First-principles data

| crystal | space group | case | experimental value | method | remark | theoretical Eg (direct) [eV] |
|---|---|---|---|---|---|---|
| ordered Zn0.875Hg0.125Se0.875Te0.125 | P3m1, trigonal | -2% [0001] uniaxial strain | - | DFT-LDA | doubtful: the gap is so narrow that the bands may be crossed or inverted | 0.138 |
| NaTaF6 | P42/mcm | - | - | DD-r2SCANH | - | 12.09 |
| Pb3Ti2O5F4 | I4/mmm, tetragonal | at a pressure of 4 GPa | - | HSE06 hybrid DFT | - | 3.245 |
| LiCu2AgZrSe4 | P-42m | +3% shear strain between [001] and [100] | - | r2SCAN meta-GGA | - | 1.849 |
| Al4P3As | R3m | on the lattice of Ga4P3As | - | GGA-PBEsol | - | 2.105 |
| SnMg5Se4Te2 | P3m1 | - | - | r2SCAN meta-GGA | - | 1.676 |
| bismuth selenide Bi2Se3 | P31c, trigonal | ε_biax = +2% in the (10-10) plane, all other strains zero | unstrained Bi2Se3 (trigonal layered, R-3m): band gap 0.2 eV (optical measurement) | r2SCAN+rVV10 | - | 1.163 |
| aluminum tin oxide AlSnO3 | P-31m, trigonal | - | - | DD-r2SCANH | - | 4.512 |